First-principles data

In0.375Al0.625N/GaN on ZnO(0001) / HSE06 with spin–orbit coupling (remark: the electron barrier from the first layer into the second missed its lab check) / CBM of GaN relative to In0.375Al0.625N 0.343 eV
orthorhombic Sr2ScGaO5, magnesium on the gallium site (Mg_Ga), at the allowed chemical potentials that minimize its formation energy / r²SCAN with HSE06 band edges / defect formation energy with E_F halfway between the VBM and CBM -0.28 eV
Na2MoO2F4 in P21/c / r2SCAN meta-GGA / hole polaron coupling constant (Froehlich alpha) 12.3
marcasite FeTe2 in Pnnm / GW (G0W0@r²SCAN) / theoretical E_g 0.63 eV [observed: band gap = 0.92 eV (thermal gap)]
Ba2CaF8 in C2/m / r2SCAN meta-GGA / spin-wave stiffness 23 meV Å² / exchange stiffness coefficient 0.10 pJ/m
Si covered by Ti0.8Ho0.2O1.9 / r2SCAN meta-GGA (remark: a learned potential made the glass; this method failed its lab check) / gate dielectric density 4.445 g/cm3 / gate dielectric optical permittivity ε_opt 4.549
Sr3CaO4 in Cmmm, N on O's site, site 4h at 0.26 0 0.5, in the growth that favours it most / r²SCAN with HSE06 band edges / defect formation energy with E_F halfway between the VBM and CBM 1.10 eV
Sr2MgPd4Sn3 in P-4m2 / r2SCAN meta-GGA / shear modulus 11.3 GPa / E-modulus 32.4 GPa / Ranganathan–Ostoja-Starzewski anisotropy index 1.5
La2PtZn in P21/m / r2SCAN meta-GGA / principal component of the electric field gradient at the platinum site 26.0 ×10²¹ V/m² / EFG asymmetry parameter η at the Pt site 0.02
YMnCoGe2 in I-4m2 / r²SCAN with spin–orbit coupling / m_orb(Mn) for M ∥ c 0.012 μB / m_L(Mn) with spins along the a direction 0.020 μB / m_L(Co) with spins along the a direction 0.050 μB
Ca2RuH6 in Fm-3m, at 300 kelvin / r2SCAN meta-GGA / median τ_ph (heat carriers) 12 ps
Tl2Cu2SnS4 in Ibam, on the r2SCAN structure / G0W0@HSE06 / theoretical E_g 1.49 eV [observed: band gap = 1.4 eV (powder)]
rock-salt strontium sulphide in Fm-3m, nitrogen on the sulfur site (N_S) / HSE06 hybrid DFT / (3+/2+) defect level above the top of the valence band 0.23 eV / (3+/2+) defect level below the bottom of the conduction band 3.22 eV
Pt2Au2Zn3 in C2/m / r2SCAN meta-GGA / principal component of the electric field gradient at the platinum site 19.6 ×10²¹ V/m² / EFG asymmetry parameter η at the Pt site 0.10 / principal component of the electric field gradient at the gold site 20.0 ×10²¹ V/m² / EFG asymmetry parameter η at the Au site 0.34 / abs(C_Q) for Au 265 MHz / highest-frequency Au NQR line 135 MHz
EuNi12B6 in R-3m / r²SCAN+U / Curie–Weiss temperature -2.5 K
Y2OS2 in P21/c / r2SCAN meta-GGA / polaron mass for holes 1.8 m0